DFT results

| Formula | Symmetry | System | Method | Remark | Result | experiment |
|---|---|---|---|---|---|---|
| lithium fluoride | I4/mmm | lithium-site cadmium, doped at 1 in 16, biaxially strained by +0.5% in the (001) plane | DFT (PBE) | - | net spin magnetic moment per cell 1 μB; maximum atom-resolved spin moment 0.172 μB | - |
| LSAO | I4mm | aluminum-site lead, site fraction 1/5 | r2SCAN meta-GGA | - | computed widest band gap in the vicinity of the Fermi level 2.288 eV; computed energy separation between the highest filled and lowest empty states 0.528 eV | - |
| InAlAs2 | R3m | Sn substituting for As (next to 1 Al and 3 In), 25% Sn | DFT (PBE) | doubtful | net spin magnetic moment per cell 0.225 μB; maximum atom-resolved spin moment 0.080 μB | - |
| gray antimony (Sb) | - | (0001) face, film thickness 3.7 Å | DFT-LDA | - | ionization potential (IP) 5.31 eV | - |
| arsenic(III) selenide | R-3m | - | HSE06+D3(BJ) | - | computed E_g 0.52 eV | As2Se3 (amorphous): optical gap 1.7 eV (optical absorption edge) |
| Au | - | (111) film, about 12 Å thick, with Pd for the outermost Au | DFT (PBEsol) | - | average nearest-neighbor distance ⟨d_NN⟩ 2.789 Å; separation of the outermost nuclei along the surface normal 9.058 Å; substituent–host nearest-neighbor distance in the film 2.770 Å | - |
| 4H-silicon carbide | - | carbon-site nitrogen (site 2 of 2), site fraction 1/16 | PBEsol+D3 | doubtful | net spin magnetic moment per cell 0.182 μB; maximum atom-resolved spin moment 0.025 μB | - |
| t-lanthanum niobate | - | (001) face, film thickness 11.5 Å | vdW-DF2 | - | computed smallest direct gap 3.714 eV | LaNbO4 (C2/c): optical gap 4.35 eV (from a fit that allows for excitons, at an unstated temperature, by diffuse reflectance, on a powder) |
| WZr3S2Se6 | P3m1 | neutral Se vacancy (site 6 of 6), 36-atom cell | GFN1-xTB (tight binding) | doubtful: it relaxed to a cell whose proportions differ from the given one's by over 8% | near-Fermi-level density of states (DOS, window half-width ≈ 0.4 eV) 0.518 states/eV per atom | - |
| ZrTiTe4 | P2/m | sheet, 1 layer | PBE+D3(BJ) | - | ΔH_f -0.63 eV atom⁻¹ | - |
| HgCd2S2Se | P3m1 | cadmium-site bismuth (next to 3 S and 1 Se), site fraction 1/8 | r2SCAN meta-GGA | - | lattice parameter a 4.295 Å; length of lattice vector c 10.44 Å; average bond length at the dopant site (4 nearest neighbors) 2.756 Å; volumetric strain based on volume per atom 3.561 % | - |
| ordered Ga0.5Al0.5P | P3m1 | (11-20) face, film thickness 7.6 Å | r2SCAN meta-GGA | - | surface energy σ 0.87 J/m² | - |